Simulation summary

orthorhombic In9 Mg11 Pt4 (space group Cmmm, No. 65) was studied in DFT-r2SCAN, where its Pt-site Vzz equals 8.02 ×10²¹ V/m² and its EFG asymmetry parameter η at the Pt site equals 0.54.
Within HSE06+SOC, In0.375Al0.5Ga0.125N/GaN on GaN(10−10) (remark: this method failed a lab check: barrier for holes) is found to have a band offset VBM(In₀.₃₇₅Al₀.₅Ga₀.₁₂₅N) − VBM(GaN) of -0.112 eV.
a-Si₀.₆La₀.₃P₀.₁O₁.₉ was studied in r2SCAN+U with HSE06's shift (remark: a learned potential made the glass), where its computed Eg (Tauc) equals 6.668 eV and its optical constant n at 633 nm equals 1.662.
Holes in GaSe (space group P-6m2) was studied in r2SCAN+SOC, where its Seebeck coefficient α for a doping density of 1e+21/cm³ at 600 K equals 42 μV K⁻¹.
Within DFT-r2SCAN, trigonal Cl18 Cs1 Pb1 Ta6 (space group P3̄1c, No. 163) is found to have an E_hull of 0.0 meV/atom, an atomisation energy per atom of 4.48 eV per atom, a ρ of 5.16 g/cm³ and a spin-orbit-corrected formation energy per atom of -1.593 eV per atom.
Experimentally, Ba0.6Sr0.4TiO3 (alloy, Pm-3m) has a smallest direct gap of 3.55 eV (film, optical transmission). Ba3Sr2Ti5O15 (space group C2/m) (on the r2SCAN structure) was studied in evGW0, where its computed minimum direct band gap equals 3.73 eV.
Substitutional W on the Nb site (W(Nb)) in orthorhombic Ba1 Nb2 O6 (space group Pbam, No. 55) (under the most favorable growth conditions for the defect) was studied in r2SCAN with HSE06 band edges (remark: further charges may be stable), where its defect formation enthalpy with the Fermi energy at midgap equals -1.09 eV.
monoclinic Mn1 Ni2 Pt8 (space group C2/m, No. 12) was studied in r2SCAN+SOC, where its magnetocrystalline anisotropy constant equals 3.42 MJ/m³, its magnetic anisotropy ΔE equals 1.1 meV per magnetic atom, its anisotropy field Ba equals 14 T, its hardness parameter κ equals 3.43 and its BH_max limit equals 73 kJ/m³.
Within r2SCAN+rVV10, monoclinic Ag1 In1 Mn1 Te3 (space group Cm, No. 8) is found to have a per-axis rms displacement of Ag atoms from equilibrium at 298 K of 0.186 Å, a per-axis rms displacement of Mn atoms from equilibrium at 298 K of 0.148 Å, a per-axis rms displacement of In atoms from equilibrium at 298 K of 0.140 Å and a per-axis rms displacement of Te atoms from equilibrium at 298 K of 0.139 Å.
Within DFT-r2SCAN, a neutral Ge vacancy (V(Ge)) in wollastonite-type CaGeO₃ (under Ge-rich conditions, 2i site with fractional coordinates 0.45, 0.77, 0.09) is found to have a formation energy without structural relaxation of 12.26 eV and a ΔM_net of 2 μB.
tetragonal Ag1 In2 P1 Se2 (space group I4̄m2, No. 119) was studied in GW (G0W0 from r2SCAN), where its computed band gap equals 0.94 eV.
orthorhombic Cu1 Ni5 Rh6 (space group Immm, No. 71) was studied in r2SCAN+SOC, where its Cu orbital moment for magnetization along the c axis equals 0.003 μB.
Within DFT-r2SCAN, monoclinic Be2 Mg1 S3 (space group Cc, No. 9) (remark: signs depend on the cell's orientation) is found to have a Pockels tensor component r11 of 0.28 pm/V, a Pockels tensor component r62 of -0.19 pm/V, a Pockels tensor component r42 of 0.08 pm/V and a Pockels tensor component r51 of 0.08 pm/V.
orthorhombic Ca2 Ge1 Sr1 (space group Cmcm, No. 63) was studied in DFT-r2SCAN, where its Fermi-level density of states equals 0.21 per eV per atom and its bare Sommerfeld coefficient equals 1.92 mJ/(mol K²).
hexagonal Al1 Au2 Ba1 (space group P6₃/mmc, No. 194) was studied in DFT-r2SCAN, where its Au quadrupolar coupling magnitude equals 354 MHz and its highest NQR transition frequency for Au equals 177 MHz.
monoclinic Al1 Cu2 Sc8 (space group C2/m, No. 12) was studied in DFT-r2SCAN, where its number of interstitial electrons per formula unit equals 0.50.